rMS-RPBEl gives LaCu2BiO2Se2 (P4mm, #99) a volume of 17.8 Å³/atom. Experiment gives CdZn5Se6 (alloy, F-43m) a band gap of 2.43 eV (295 K, free-exciton photoluminescence). DD-r²SCANH predicts that CdZn5Se6 (P-4m2, #115) has a calculated smallest direct gap of 2.561 eV. r²SCAN+D3(BJ) gives BaZnOTe (P63mc) (remark: without LO-TO splitting) a top optical phonon of 578 cm-1. PBEsol predicts that CaMg2S3 (Immm, #71) has a calculated smallest direct gap of 3.071 eV. In the lab, unstrained WIr (Pmma) shows a volume of 14.78 Å³/atom (diffraction). SevenNet-0 (machine-learned potential) gives B19 WIr (Pmma, #51) (-0.75% biaxial strain in the (010) plane) a volume of 15.1 Å³/atom. HISS predicts that ordered In0.5Al0.5P0.75As0.25 (R3m, #160) (on the lattice of In2Ga2P3As) has a calculated band gap of 1.71 eV. r²SCAN gives HgBe4S5 (I-4m2) a volume of 16.3 Å³/atom. As measured, MgO (Fm-3m) has a band gap of 7.8 eV. TASK gives MgO (magnesium oxide) (P3m1, #156) a calculated smallest direct gap of 5.910 eV. HSE06 predicts that Mg2Cd3S5 (R3m) (at 2 GPa) has a calculated smallest direct gap of 2.803 eV. As measured, ZnWO4 (P2/c) has a volume of 11.03 Å³/atom (diffraction). PBEsol predicts that ZnWO4 (I41/a) has a volume of 10.9 Å³/atom. r²SCAN predicts that Sc2PBi (P63/mmc, #194) (+1.5% biaxial strain in the (11-20) plane) has a calculated band gap of 0.00 eV. GAM predicts that cubic magnesium peroxide (-3% biaxial strain in the (001) plane) has a volume of 9.4 Å³/atom. r²SCAN gives NiCuSb2 (P-3m1, #164) (+1% biaxial strain in the (11-20) plane) a strain normal to the (11-20) plane of -0.882 %. HSEsol gives ordered Zr0.5Ti0.5Cu2In (P4/mmm, #123) a volume of 15.3 Å³/atom. rVV10 predicts that tetradymite-type Bi2Te2Se (+3% uniaxial strain along [1-100]) has a volume of 34.3 Å³/atom. PBEsol gives CoPtMn (Imm2, #44) (remark: doubtful) a volume of 12.2 Å³/atom.